Pt3Al [Pmmn] / DFT-PBEsol / theoretical Eg 0.00 eV
tetragonal Na2InAlTe4 [I-4, tetragonal] / DD-PBE0 / theoretical Eg 2.64 eV
Be2BO3H [R-3c], +3% biaxial strain in the (0001) plane, other dimensions held / HSEsol / theoretical Eg 7.35 eV
rhombohedral C5N4 [R3c, rhombohedral], +3% biaxial strain parallel to (11-20) / HSE06+D3 / theoretical Eg 7.74 eV
Co2NiCu3Sn2 [Pm], +1% uniaxial strain along [001] / DFT (r2SCAN) / theoretical Eg 0.00 eV
tetragonal Rb2In2PbSn [P4mm, tetragonal] / DFT-PBEsol / theoretical Eg 0.00 eV
tetragonal CuCo2Al3 [I4/mmm, tetragonal] / hybrid DFT (HSE06) / theoretical Eg 0.00 eV
monoclinic C2H9N4O4As [Cc, monoclinic], at 1.5 GPa / HSE06+D3(BJ) / theoretical Eg 6.39 eV
trigonal sodium hexafluoroiridate(IV) (Na2IrF6) [P-31m, trigonal], -0.5% biaxial strain parallel to (0001) / hybrid DFT (HSE06) / theoretical Eg 2.07 eV
orthorhombic SrAu2ZnSn [F222, orthorhombic], ordered variant in I-4m2 / DFT (r2SCAN) / theoretical Eg 0.00 eV
BaGeAs2O8 [C2/m], -0.8% biaxial strain in the (001) plane / HSE12 / theoretical Eg 5.62 eV
In2S3 [Cc], -1.5% uniaxial strain along [010] / CAM-B3LYP / theoretical Eg 5.38 eV; vs experimental value: unstrained In2S3 (I41/amd): band gap 2.1 eV
orthorhombic SrPb2Se3 [Immm, orthorhombic] / DD-RSH-CAM / theoretical Eg 1.85 eV
triclinic C9H5N [P-1, triclinic], at 1.5 GPa / GW (G₀W₀@r²SCAN) / theoretical Eg 4.95 eV
In3AlP3As [P3m1], -2.25% biaxial strain in the (0001) plane, other dimensions held / r²SCAN+D4 / theoretical Eg 1.20 eV
CuFeS2 [I-4], +3% uniaxial strain along [001] / optB88-vdW / theoretical Eg 0.00 eV; vs experimental value: unstrained CuFeS2 (I-42d): band gap 0.53 eV
triclinic C10H12N4O5S [P1, triclinic] / HSE06+D3 / theoretical Eg 4.22 eV
hexagonal Pd2Sn3 [P63/mmc, hexagonal], -4.5% biaxial strain parallel to (10-10) / hybrid DFT (HSE06) / theoretical Eg 0.00 eV
VPt3Se6Te2 [P3m1], -2% uniaxial strain along [11-20] / r²SCAN+D3(BJ) / theoretical Eg 0.00 eV
triclinic Pt6Cu8SnPb [P-1, triclinic], (001) plane strained biaxially by -1.5%, remaining dimensions unchanged / hybrid DFT (HSE06) / theoretical Eg 0.00 eV
tetragonal MgZn4SSe4 [I-4m2, tetragonal] / evGW0@r²SCAN / theoretical Eg 2.98 eV
Sn2CrTe2F2 [P-4m2] / hybrid DFT (HSE06) (remark: not the ground state) / theoretical Eg 0.00 eV
tetragonal Nb3Mo2Ru5 [P4/mmm, tetragonal] / optB86b-vdW / theoretical Eg 0.00 eV
tetragonal NaAlSiS4 [I-4, tetragonal] / hybrid DFT (HSE06) / theoretical Eg 5.16 eV
CdO [Fm-3m] / r²SCAN+D3(BJ) (remark: doubtful: the gap is so narrow that the bands may be crossed or inverted) / theoretical Eg 0.06 eV; vs experimental value: optical gap 2.5 eV
rhombohedral HgPtF6 [R-3, rhombohedral] / DFT (r2SCAN) / theoretical Eg 2.27 eV
trigonal Ni2Pd4Cu3In3 [P3m1, trigonal], at 3 GPa / DFT-PBEsol / theoretical Eg 0.00 eV
CaRhFeAsP [Imm2], +2.25% shear strain between [010] and [001] / hybrid DFT (HSE06) / theoretical Eg 0.00 eV
rhombohedral CoRhH6 [R-3, rhombohedral] / hybrid DFT (HSE06) / theoretical Eg 0.89 eV
monoclinic La4SnPbO10 [P2/m, monoclinic], under uniaxial strain of +3% in the [010] direction / B3LYP / theoretical Eg 2.91 eV
hexagonal RbTlSc2Se4 [P-6m2, hexagonal], keeping the RbTlSc2S4 lattice / hybrid DFT (HSE06) / theoretical Eg 1.48 eV
monoclinic Al3SiCP2N [Pm, monoclinic], Pm-type order, 62% pairs of dissimilar atoms / WC / theoretical Eg 0.36 eV